Calculated properties

crystal, space group, system, method, result, lab value
NaLuS2, P-3m1, -, DFT-r2SCAN, V/N 22.0 A^3/atom, "NaLuS2 (R-3m): volume 21.49 Å³/atom (293 K, diffraction)"
CeOF, P4/nmm, -, DFT-r2SCAN, net spin moment 0.33 μB per atom, -
RbVCl3, Pm-3m, -, r2SCAN+U, net spin moment 0.00 μB per atom, -
GdVO4, I4_1/a, -, DFT-r2SCAN, V/N 12.2 A^3/atom, GdVO4 (I41/amd): volume 13.63 Å³/atom (diffraction)
Ni2O(SO4), I4_1/amd, -, r2SCAN+U, largest site-resolved magnetic moment 1.69 μ_B; saturation magnetization 0.00 T; FM stabilisation energy against the most favourable competing order -1.8 meV per magnetic atom, -
FeCo2Ir2, R-3m, -, DFT-r2SCAN, ΔH_f -0.01 eV atom⁻¹, -
MgSeO3, Pnma, -, r2SCAN+rVV10, V/N 11.2 A^3/atom, -
KTlHg3Se4, C2/m, -, r2SCAN+rVV10, ΔH_f -0.50 eV atom⁻¹, -
K2CN2, C2/m, -, PBE0, calculated E_gap 5.23 eV, -
NaLi2AlF6, Pc, compare: mixture, PBEsol against the same mixture, energy above the competing phase assemblage at the GGA-PBEsol level 29 meV per atom, -
V5B4S4, P2/m, -, DFT-PBE, shear modulus G 129 GPa; Young modulus 299 GPa, -
hexagonal Laves phase FeBe2, -, spin-paired calculation, DFT-r2SCAN, V/N 8.1 A^3/atom, FeBe2 (P63/mmc): volume 8.84 Å³/atom (diffraction)
BaMo3O3N2, P-4m2, compare: mixture, DFT (LDA), volume V calculated within the local density approximation (LDA) 11.96 A^3/atom; energy of formation ΔE_f (DFT-LDA) -1.864 eV atom⁻¹; maximum atomic moment m_max within the LDA 0.00 μ_B, -
HfZr2Si3O12, Fddd, -, PBE0, ΔH_f -3.31 eV atom⁻¹, -
Ta5Os2Al, I4/mmm, -, DFT-PBE, ΔH_f -0.24 eV atom⁻¹, -
inverse trirutile Cr2WO6, P42/mnm, -, DFT-HSE06, calculated E_gap 2.89 eV, -
Ni2In-type MnCoSi, P63/mmc, -, r2SCAN+rVV10, largest site-resolved magnetic moment 3.24 μ_B; saturation magnetization 0.00 T; abs((N_↑ − N_↓)/(N_↑ + N_↓)) at E_F 0.0 %; FM stabilisation energy against the most favourable competing order -27 meV per magnetic atom, "MnCoSi (Pnma): ordered moment 2.2 μB (powder, for Mn, neutron diffraction)"
LuScCuZn, P4/nmm, -, DFT-PBEsol, ΔH_f -0.30 eV atom⁻¹, -
SbCl5, P6_3/mmc, -, rev-vdW-DF2, V/N 31.2 A^3/atom, volume 32.43 Å³/atom (diffraction)
Ba2CaMoO6, I4/m, -, DFT-HSE06, calculated minimum direct band gap 3.56 eV, -
AgScF4, I4/mcm, -, DFT-r2SCAN, net spin moment 0.00 μB per atom, -
Cu2Cd3P10, R3m, -, DFT-r2SCAN, net spin moment 0.00 μB per atom, -
RbK3Cl5, C2/m, -, r2SCAN+rVV10, ρ 2.00 g/cc; ΔE vs. competing phases 43 meV per atom; E_coh per atom 3.15 eV atom⁻¹, -
PtPS, C2/c, -, DFT-HSE06, calculated minimum direct band gap 2.73 eV, -
NaBO2, R-3c, -, r2SCAN+rVV10, calculated minimum direct band gap 4.92 eV, -
KCuSe, R-3c, -, r2SCAN+rVV10, V/N 28.3 A^3/atom, KCuSe (P63/mmc): volume 24.06 Å³/atom (diffraction)
LiScCo4, F-43m, -, DFT-r2SCAN, largest site-resolved magnetic moment 1.80 μ_B; saturation magnetization 0.86 T; abs((N_↑ − N_↓)/(N_↑ + N_↓)) at E_F 60 %; FM stabilisation energy against the most favourable competing order 119.6 meV per magnetic atom, -
InSiI5, C2/c, -, r2SCAN+rVV10, calculated minimum direct band gap 2.74 eV, -
Zr3Ni4Sb2As2, I-42m, -, DFT-r2SCAN, V/N 18.8 A^3/atom, -
RbNbO3, Cmcm, -, DFT-r2SCAN, V/N 21.7 A^3/atom, RbNbO3 (P-1): volume 17.27 Å³/atom (diffraction)
Gd2Mo2O7, I4_1/a, -, r2SCAN+U, B_0 194 GPa, "Gd2Mo2O7 (Fd-3m): bulk modulus 151.8 GPa (powder, 295 K, synchrotron XRD in a diamond anvil cell)"
Mg4Se3, P-43m, -, DFT-HSE06, calculated E_gap 1.03 eV, -